Computed values

Calculations on ZrNbN2 (P3m1) with PBE yield a density of states at the Fermi level of 0.799 states/eV per atom and a mean Fermi velocity of 2.709 10⁵ m/s.
Calculations on GeSiO4 (Cmmm) (+2% uniaxial strain along [001]) with PET-OMat-S (machine-learned potential) yield an energy relative to the unstrained cell of 4.930 meV/atom and a uniaxial stress, positive in tension of 8.697 GPa.
Calculations on Pd2Au (Immm) (+6.75% shear strain between [100] and [010]) with PBEsol yield a lowest optical phonon at the zone centre (negative if imaginary) of 95.24 cm⁻¹.
With PBEsol, we obtain for ScPb2TaO6 (Pmm2) (-2% biaxial strain in the (001) plane) (remark: doubtful) a hole mass (harmonic mean over directions) of 0.535 m_e.
Calculations on WMo3Te8 (Imm2) (+1% biaxial strain in the (010) plane) with rev-vdW-DF2 yield a longest distance from Mo to its first shell of neighbours of 2.741 Å and a strain normal to the (010) plane of -0.520 %.
With PBEsol, we obtain for PVO4 (No. 88) (remark: doubtful) a volume of 8.7 Å³ per atom. Experiment gives PVO4 (Cmcm) a volume of 10.65 Å³/atom (diffraction).
With LDA, we obtain for HfFe2 (No. 227) a magnetic moment of 0.84 μB per atom. Measurements on it find a saturation moment per atom of 0.973 μB (MgCu2 type).
Calculations on α-tantalum with LDA yield a volume of 17.2 Å³ per atom. In experiments on it, the volume is 18.01 Å³/atom (diffraction).